Crystal	Symmetry	System	experimental value	Method	Remark	Result
FeSc3Si3	C2/m	-	-	HSE06	-	density of states within about 0.4 eV of the Fermi level 0.419 states/eV per atom
La3YSb4	Cmmm	Lu substituting for Y, 1 in 4	-	r2SCAN	-	density of states within about 0.4 eV of the Fermi level 0.116 states/eV per atom
CoY2Zn	P4/mmm	neutral Co(Zn) defect, 32-atom cell	-	PBEsol	-	density of states within about 0.4 eV of the Fermi level 0.756 states/eV per atom; spin polarisation near the Fermi level -5.62 %; net spin moment of the cell 3.685 μB; largest spin moment on one atom 0.733 μB
Cu2MoTi5	I4/mmm	neutral Vac(Mo) defect, 32-atom cell	-	BEEF-vdW	-	density of states within about 0.4 eV of the Fermi level 1.405 states/eV per atom
brownmillerite-type AlCa2MnO5	-	N(O) defect (next to 2 Al), 1 in 20	-	HSE06	doubtful: the cell isn't fully relaxed	density of states within about 0.4 eV of the Fermi level 0.054 states/eV per atom; spin polarisation near the Fermi level 100 %; net spin moment of the cell 15 μB; largest spin moment on one atom 3.515 μB
RhPt3	I4/mmm	Au substituting for Rh, 1 in 8	-	mBEEF	-	density of states within about 0.4 eV of the Fermi level 1.506 states/eV per atom
P3Sc4Te	P6_3/mmc	Se(P) defect (site 1 of 2), 1 in 18	-	r2SCAN+SOC	-	density of states within about 0.4 eV of the Fermi level 0.301 states/eV per atom
Pd4V3	P6/mmm	neutral Pd(V) defect, 28-atom cell	-	r2SCAN	-	density of states within about 0.4 eV of the Fermi level 0.841 states/eV per atom
PdNi3GeSi	P3m1	Pt substituting for Pd, 1 in 6	-	N12	-	density of states within about 0.4 eV of the Fermi level 0.496 states/eV per atom
PtTe5	Cmmm	-	-	PBEsol	doubtful	density of states within about 0.4 eV of the Fermi level 0.365 states/eV per atom
Ru5Si3	P6_3/mcm	-	-	HSE06	-	density of states within about 0.4 eV of the Fermi level 0.443 states/eV per atom
Ba5Sr4	I4/mmm	neutral Sr vacancy, 27-atom cell	-	r2SCAN	-	density of states within about 0.4 eV of the Fermi level 1.459 states/eV per atom
NbRu3Si2	P4/mmm	W substituting for Nb, 1 in 4	-	HSE06	-	density of states within about 0.4 eV of the Fermi level 0.363 states/eV per atom
rutile O2W	P4_2/mnm	S(O) defect, 12.5% S	-	r2SCAN+SOC	doubtful: the cells may differ in a second way, such as a distortion that only some of them made, so their differences needn't come from the stated change	density of states within about 0.4 eV of the Fermi level 0.296 states/eV per atom
V3NiO8	C2	neutral Ni-on-V antisite (site 1 of 2), 24-atom cell	-	PBEsol	-	density of states within about 0.4 eV of the Fermi level 0.334 states/eV per atom; spin polarisation near the Fermi level -98.36 %; net spin moment of the cell 7 μB; largest spin moment on one atom 1.635 μB
Ag6Sn2Zn	Immm	neutral Vac(Ag) defect (10-fold site), 27-atom cell	-	HSE06	-	density of states within about 0.4 eV of the Fermi level 0.312 states/eV per atom
δ-Al3Ni2	-	Si(Ni) defect, 1 in 18	-	PBEsol	-	density of states within about 0.4 eV of the Fermi level 0.242 states/eV per atom
GaPdRhTi	I-4m2	-	-	r2SCAN	-	density of states within about 0.4 eV of the Fermi level 0.504 states/eV per atom
L12 AuCu3	Pm-3m	Rh substituting for Cu, 16.7% Rh	-	r2SCAN	-	density of states within about 0.4 eV of the Fermi level 0.422 states/eV per atom
C6Ca	P6_3/mmc	Zr(Ca) defect, 1 in 8	-	HSE06	-	density of states within about 0.4 eV of the Fermi level 0.154 states/eV per atom
NbPdGe	P-62m	neutral Nb-on-Ge antisite (next to 3 Nb and 6 Pd), 27-atom cell	-	PBEsol	doubtful: the average over energy may be far from the value at the Fermi level itself, and can even change the other way	density of states within about 0.4 eV of the Fermi level 0.747 states/eV per atom
Mo4Ta3W2	P-3m1	Ti(Ta) defect (14-fold site), 1 in 12	-	HSE06	-	density of states within about 0.4 eV of the Fermi level 0.449 states/eV per atom
As3HfNi4PTiZr	Pm	-	-	r2SCAN	doubtful: the average over energy may be far from the value at the Fermi level itself, and can even change the other way	density of states within about 0.4 eV of the Fermi level 0.369 states/eV per atom
CuMnO2	I4_122	-	CuMnO2 (triclinic, magnetically ordered, P-1): ordered moment = 3.05 μB (powder, for Mn, earlier neutron diffraction)	WC	-	density of states within about 0.4 eV of the Fermi level 0.500 states/eV per atom; spin polarisation near the Fermi level 6.33 %; largest spin moment on one atom 3.081 μB
Sr2PtNiO6	R-3	Ba substituting for Sr, 1 in 6	-	HSE06	-	density of states within about 0.4 eV of the Fermi level 0.181 states/eV per atom; spin polarisation near the Fermi level 33.91 %; net spin moment of the cell 4 μB; largest spin moment on one atom 1.665 μB
Na2AgPbCl6	R3	neutral Cl vacancy (site 1 of 2), 30-atom cell	-	LDA	-	density of states within about 0.4 eV of the Fermi level 0.264 states/eV per atom
HfNiZn11	P-1	neutral O(i) defect, 26-atom cell	-	PBEsol+U	-	density of states within about 0.4 eV of the Fermi level 0.296 states/eV per atom
AuSbSn	F-43m	-	-	r2SCAN	doubtful	density of states within about 0.4 eV of the Fermi level 0.465 states/eV per atom
ScIrAu2	P4/mmm	Ti substituting for Sc, 1 in 8	-	r2SCAN	-	density of states within about 0.4 eV of the Fermi level 0.261 states/eV per atom
CuFe4NiO8	C2/m	Mn substituting for Fe (4-fold site), 12.5% Mn	-	PBEsol	doubtful: the moment doesn't fit the electron count, so bands are partly filled on this k-mesh	density of states within about 0.4 eV of the Fermi level 0.675 states/eV per atom; spin polarisation near the Fermi level -39.58 %; net spin moment of the cell 17.6 μB; largest spin moment on one atom 3.282 μB
CuIn2Pd5	Pbam	neutral Vac(In) defect, 32-atom cell	-	HSE06	-	density of states within about 0.4 eV of the Fermi level 0.266 states/eV per atom
B11 AuTi	-	Re(Ti) defect, 1 in 16	-	LDA	-	density of states within about 0.4 eV of the Fermi level 0.665 states/eV per atom